Calculated properties

[hybrid DFT (HSE06)] monoclinic InGa5N2As4 (Pm), selenium on the arsenic site (SeAs) (site 3 of 4), 1 out of 8: calculated energy separation between the highest filled and lowest empty states = 0.000 eV
[DFT (PBEsol)] orthorhombic Ba2MgP2 (Cmc21), (100) surface plane, 6.6 Å thin film: IP = 3.14 eV
[hybrid DFT (HSE06)] cubic Sc2RuNi (Fm-3m), (110) surface plane, 8.9 Å thin film: electron work function = 3.89 eV
[hybrid DFT (HSE06)] orthorhombic calcium zirconium oxide (Pnma), rhodium on the calcium site (RhCa), 1 out of 8: calculated energy separation between the highest filled and lowest empty states = 2.969 eV, net magnetic moment of the simulation cell (spin only) = 3 μ_B, maximum atom-resolved spin moment = 2.198 μ_B
[DFT (PBEsol)] hexagonal Sr2CaAg6 (P6/mmm): lowest ω_opt(Γ) (< 0 if imaginary) = 47.49 cm-1
[DFT-LDA] trigonal Hf2NbC3 (P-3m1), neutral niobium-on-hafnium antisite defect (NbHf), periodic cell with 24 atoms: density of electronic states g(E) within roughly 0.4 eV on either side of the Fermi level = 0.268 states/eV per atom
[DFT-LDA] monoclinic Li2In2SiS6 (Cc): calculated largest gap near EF = 2.070 eV, calculated energy separation between the highest filled and lowest empty states = 2.070 eV; vs experiment: band gap 3.61 eV (powder)
[hybrid DFT (HSE06)] orthorhombic Ag2SbTe2Se (Cmc21), (110) surface plane, 12.4 Å thin film (remark: doubtful: it includes the strain energy of another functional's geometry): E_surf = 0.13 J/m^2
[DFT (r2SCAN)] SnN2 (Pa-3), (001) surface, 7.6 Å film: calculated lowest direct bandgap = 0.886 eV
[DFT (r2SCAN)] Sc3ZnGa3Ge2 (P-62m): atomic volume = 17.6 A^3/atom
[HISS+SOC] Ga3AlPAs3 (P3m1): calculated lowest direct bandgap = 1.868 eV
[DFT (PBEsol)] rhombohedral Zn2Cr3GaSe8 (R-3m), neutral gallium interstitial (Ga_i), periodic cell with 28 atoms (remark: not the ground state; doubtful: the moment doesn't fit the electron count, so bands are partly filled on this k-mesh): net magnetic moment of the simulation cell (spin only) = 16.76 μ_B, maximum atom-resolved spin moment = 2.755 μ_B
[MS-PBEl] trigonal ordered AlP0.75As0.25 (P3m1): harmonic mean of the directional hole effective masses = 0.399 m_0
[HISS] monoclinic MnCoO4 (C2/m), nanosheet, 1 layer thick: maximum atom-resolved spin moment = 2.829 μ_B
[SevenNet-l3i5 (machine-learned potential)] rhombohedral Ca4Sn3GeN8 (R-3m), neutral vacancy on the nitrogen sublattice (VN) (next to 3 Ca, 1 Ge and 2 Sn), 32-atom cell, chemical potentials of the pure elements: E_f = 1.93 eV
[B1WC] tetragonal In3P2Sb (I-4m2): calculated energy band gap = 0.57 eV
[DFT-LDA] orthorhombic Tl3Cd2I7 (Pbam), (010) surface plane, 14.7 Å thin film (remark: doubtful: it includes the strain energy of another functional's geometry): E_surf = 0.23 J/m^2
[DFT (PBEsol)] BaZn6Si2 (P4/mmm), Hg substituting for Zn (12-fold site), 1 in 24 (remark: doubtful): density of electronic states g(E) within roughly 0.4 eV on either side of the Fermi level = 0.270 states/eV per atom
[r2SCAN+rVV10] YTaN2O (Pnma), (110) surface, 9.2 Å film: calculated energy band gap = 2.25 eV; vs experiment: bulk YTaN2O (alloy, Pnma): band gap 2.1 eV (diffuse reflectance)
[vdW-DF3-opt2] YPdAs, (100)-cut slab, ~14 Å thick, indexed on the ordered crystal's axes, outermost Y replaced by Sc: electron work function = 3.10 eV
[DD-r2SCANH] NbOCl2Br (C2), S substituting for Br, 1 in 6 (remark: doubtful): calculated largest gap near EF = 2.851 eV
[DFT (r2SCAN)] wurtzite cadmium(II) oxide (P63mc) (remark: doubtful: it includes the strain energy of another functional's geometry): formation energy from the elements = -1.18 eV atom⁻¹; vs experiment: CdO (Fm-3m): formation enthalpy -1.3388 eV/atom (single crystal, 298 K)
[DFT (PBEsol)] V3W5 (Im-3m): density of electronic states g(E) within roughly 0.4 eV on either side of the Fermi level = 0.636 states/eV per atom
[r2SCAN+SOC] tetragonal BaMg2AuAg (I4mm), potassium on the barium site (KBa), 1 out of 5 (remark: doubtful: it includes the strain energy of another functional's geometry): ΔE_sub = 1.22 eV